Benchmark for C9H11AlO2S (P-1)

### Volume
| source | value | notes |
|---|---|---|
| r2SCAN+rVV10 | 10.31 Å³/atom | calculated |
| measured | 11.04 Å³/atom | 163 K, diffraction |